First-principles data

Task: estimate the DFT (PBEsol) result for Cd6S5Te [Cm].
Answer: volume 26.1 Å^3/atom

Q: What does PET-OMAD-S (machine-learned potential) give for Y2SiSe [R-3m]?
A: The volume is 23.8 Å^3/atom.

Task: estimate the HSE06 hybrid DFT result for In₂AgSrGe [I4mm].
Answer: volume 25.1 Å^3/atom

Q: What does DFT (PBEsol) give for PbTiSe3 [P-1]?
A: The volume is 24.1 Å^3/atom.

Task: estimate the HISS result for InGa3SbAs3 [Pm].
Answer: volume 25.2 Å^3/atom

Q: What does r2SCAN meta-GGA give for magnesium titanate perovskite [Pnma]?
A: The volume is 9.8 Å^3/atom.
When MgTiO3 (R-3) is measured, the volume is 10.26 Å³/atom (diffraction).

Task: estimate the B3LYP result for GaNaAs [C2/m] (biaxially strained by -2% in the (001) plane).
Answer: volume 23.8 Å^3/atom

Q: What does HSE06 hybrid DFT give for La₃PS₂ [Immm]?
A: The volume is 26.0 Å^3/atom.

Q: What does MACE-MPA-0+D3(BJ) (machine-learned potential) give for SnO2 [P6322]?
A: The volume is 24.4 Å^3/atom.
As measured, SnO2 (P42/mnm) has a volume of 11.91 Å³/atom (diffraction).

Task: estimate the optB88-vdW result for InRhPtSc [F-43m].
Answer: volume 17.4 Å^3/atom

Q: What does DFT (PBEsol) give for PdPt₂B [Imma]?
A: The volume is 13.2 Å^3/atom.

Task: estimate the HSE06 hybrid DFT result for ZnCuAgGeS₄ [I-4].
Answer: volume 20.3 Å^3/atom